Calculated properties

Task: estimate the PBEsol+U result for tetragonal AgAl₃Pr in I4mm (+1.5% biaxial strain in the (100) plane, other dimensions held).
Answer: calculated electronic band gap 0.00 eV

Q: What does PBEsol give for Zr5WZn2 in I4/mmm?
A: The atomic volume is 18.8 A^3/atom.

Task: estimate the LAK result for monoclinic AlGeLiO₆Si in P2 (+1% biaxial strain in the (010) plane) (remark: doubtful: the cell isn't fully relaxed).
Answer: calculated electronic band gap 4.80 eV

Q: What does SevenNet-0 (machine-learned potential) give for orthorhombic Cr₂Fe₃Sn₃ in Pmmm?
A: The lowest zone-center optical phonon frequency (negative if imaginary) is -99.98 1/cm.

Task: estimate the LDA result for tetragonal CdTe₂Zn in P-4m2 (+3% uniaxial strain along [110]).
Answer: calculated minimum direct energy gap 0.524 eV

Task: estimate the HSE06 result for orthorhombic In₂O₃ in Cmc2₁ (+1.5% biaxial strain in the (001) plane).
Answer: atomic volume 19.9 A^3/atom
Experiment gives unstrained In2O3 (R-3c) a volume of 12.61 Å³/atom (diffraction).

Task: estimate the EAM (force field) result for cubic CoMo in Pm-3m (on the lattice of TiCo).
Answer: shear modulus (VRH average) 74.57 GPa, isotropic Young's modulus in the Voigt–Reuss–Hill (VRH) scheme 196.0 GPa, C11 254.0 GPa, C12 136.7 GPa, C44 87.54 GPa and Hill-averaged Poisson ratio 0.314

Task: estimate the WC result for Sc3GeN in Pm-3m (at 3 GPa).
Answer: density of states N(E) averaged over approximately EF ± 0.2 eV 0.572 states/eV per atom

Task: estimate the SevenNet-0+D3(BJ) (machine-learned potential) result for defect chalcopyrite HgIn₂Se₄.
Answer: E_f -0.46 eV/atom

Task: estimate the PET-OMat-S (machine-learned potential) result for triclinic Ag₃AuSb₄Te₄ in P-1 (P-1 order with 50% unlike pairs).
Answer: atomic volume 29.3 A^3/atom

Q: What does r2SCAN give for Bi₂Ir₂O₇ pyrochlore (+1.6% uniaxial strain along [111])?
A: The atomic volume is 12.7 A^3/atom.

Q: What does r²SCAN+D3(BJ) give for cubic N in Pa-3?
A: The photon energy at which the absorption coefficient reaches 10 μm⁻¹ is 8.915 eV, the spectral reflectance at 589 nm is 2.860 %, the n(589 nm) is 1.407, the k at 589 nm is 0.000, the n(193 nm) is 1.539 and the k at 193 nm is 0.000.
As measured, N2 (Pa-3) has a refractive index of 1.22 (film, at 632.8 nm, 20 K).

Q: What does HSE06+D3(BJ) give for orthorhombic Mo₂S₈SnW in Amm2?
A: The density of states N(E) averaged over approximately EF ± 0.4 eV is 0.262 states/eV per atom.

Q: What does PET-OMat-S (machine-learned potential) give for monoclinic As₄Fe₂MoV in Pm?
A: The lowest zone-center optical phonon frequency (negative if imaginary) is 102.5 1/cm.

Q: What does rev-vdW-DF2 give for tetragonal FeLaO₃ in P4mm?
A: The photon energy at which the absorption coefficient reaches 10 μm⁻¹ is 0.848 eV, the spectral reflectance at 589 nm is 23.87 %, the n(589 nm) is 2.900, the k at 589 nm is 0.162, the n(193 nm) is 2.099 and the k at 193 nm is 0.931.

Task: estimate the PBEsol result for tetragonal Mn₃N₂ in I4/mmm (+1.5% uniaxial strain along [001]) (remark: not the ground state).
Answer: density of states N(E) averaged over approximately EF ± 0.2 eV 0.677 states/eV per atom, near-EF spin polarization -40.41 %, largest local magnetic moment (spin contribution) 2.771 Bohr magnetons, energy relative to the unstrained structure 2.232 meV atom⁻¹ and tension-positive uniaxial stress 5.322 GPa
In the lab, unstrained Mn3N2 (I4/mmm) shows an ordered moment of 3.4 μB (for Mn, 11 K, neutron powder diffraction).

Task: estimate the HSEsol result for trigonal Co₄Fe₃Pd₃ in P3m1.
Answer: calculated electronic band gap 0.00 eV

Task: estimate the PBEsol result for hexagonal CrMoRu₆ in P-6m2 (+2% uniaxial strain along [11-20]).
Answer: density of states N(E) averaged over approximately EF ± 0.2 eV 1.071 states/eV per atom, energy relative to the unstrained structure 7.246 meV atom⁻¹ and tension-positive uniaxial stress 8.265 GPa

Q: What does PBEsol give for Ge2Sn7C in Imm2?
A: The E_f is 0.39 eV/atom.

Task: estimate the LDA result for trigonal Cd₂Ge₂SeTe₃ in P3m1 (remark: doubtful: it includes the strain energy of another functional's geometry).
Answer: E_f 0.00 eV/atom

Task: estimate the GLLB-SC result for tetragonal BeCdSe₂ in I-42d.
Answer: electron effective mass m* 0.19 m_0

Q: What does rev-vdW-DF2 give for triclinic CF₅NS₂ in P-1 (+2% biaxial strain in the (100) plane) (remark: doubtful)?
A: The orientationally averaged effective hole mass (harmonic average) is 6.387 m_0.

Q: What does PBEsol give for Co4PtCu in Pmm2?
A: The atomic volume is 11.5 A^3/atom.

Task: estimate the LDA result for fcc Ar in Fm-3m (remark: doubtful).
Answer: orientationally averaged effective hole mass (harmonic average) 1.829 m_0

Q: What does PBEsol+SOC give for UIrAl in P-62m?
A: The magnetization M is 0.42 μB/atom.
When UIrAl (P-62m) is measured, the saturation moment per atom is 0.32 μB (magnetization).

Q: What does MACE-MPA-0 (machine-learned potential) give for In6GaP7 in R3?
A: The bulk modulus is 70 GPa.

Q: What does r²SCAN+rVV10 give for orthorhombic Li₄N₂Ni in Immm (remark: not the ground state)?
A: The atomic volume is 12.2 A^3/atom.

Task: estimate the HSE06 result for cubic GeHfIrLi in F-43m (remark: without LO-TO splitting).
Answer: top zone-centre optical mode 403 1/cm

Q: What does HSE06 give for SnGeTe2 in R-3m?
A: The calculated minimum direct energy gap is 0.300 eV.

Q: What does MS2 give for trigonal CdSeSi in P3m1 (at 1 GPa)?
A: The density of states N(E) averaged over approximately EF ± 0.2 eV is 0.338 states/eV per atom and the mean Fermi velocity ⟨vF⟩ is 8.051 10⁵ m/s.

Q: What does r²SCAN+D3(BJ) give for rhombohedral Cl₆PtSr in R-3m (remark: doubtful)?
A: The electron effective mass m* is 0.41 m_0.

Task: estimate the r²SCAN+rVV10 result for Ni6GaAl5 in Cmmm.
Answer: calculated electronic band gap 0.00 eV